DFT results

With HSE06, as a correction to r2SCAN+rVV10, we obtain for the (001) surface of AgCr3O8 (space group C2/m) (atoms: as cut) an ionisation energy by HSE06 of 6.00 eV and an electron affinity by HSE06 of 3.70 eV.

Calculations on a (100) slab of GdO(NO2) (space group Aem2, no. 39) with HSE06, as a correction to r2SCAN+rVV10 yield an ionisation energy by HSE06 of 7.91 eV and an electron affinity by HSE06 at the most stable face of 3.86 eV.

Calculations on Ga2SiS(110) surface (space group I-42d, no. 122) with HSE06, as a correction to r2SCAN+rVV10 yield an ionisation energy by HSE06 of 5.61 eV and an electron affinity by HSE06 at the most stable face of 3.50 eV.

Calculations on HgGa2Se2(0001) surface (space group R-3m, no. 166) with HSE06, as a correction to r2SCAN+rVV10 yield an ionisation energy by HSE06 of 5.63 eV and an electron affinity by HSE06 at the most stable face of 3.93 eV.

With HSE06, as a correction to r2SCAN+rVV10, we obtain for the (110) surface of ZnTe (space group F-43m) (against: water) an ionisation energy by HSE06 of 5.63 eV and an electron affinity by HSE06 of 3.31 eV. In experiments on the (110) surface of ZnTe (F-43m), the ionisation energy is 5.76 eV ((110) face). In experiments on ZnTe (cubic, F-43m), the electron affinity is 3.5 eV.

With HSE06, as a correction to r2SCAN+rVV10, we obtain for Tl2PbW2O8(0001) surface (space group R-3m, no. 166) (remark: the crystal distorts in a learned potential) an ionisation energy by HSE06 of 6.03 eV and an electron affinity by HSE06 of 1.55 eV.

Calculations on a (11-20) slab of ZnInGaO4 (indium gallium zinc oxide) (space group R3m, no. 160) with HSE06, as a correction to r2SCAN+rVV10 yield an ionisation energy by HSE06 of 6.94 eV and an electron affinity by HSE06 of 3.89 eV.

Calculations on a (001) slab of C2N2 (dicyanogen) (space group Pbca, no. 61) with HSE06, as a correction to r2SCAN+rVV10 (remark: about 0.5 eV more on a face of like energy) yield an ionisation energy by HSE06 of 9.54 eV and an electron affinity by HSE06 of 3.61 eV.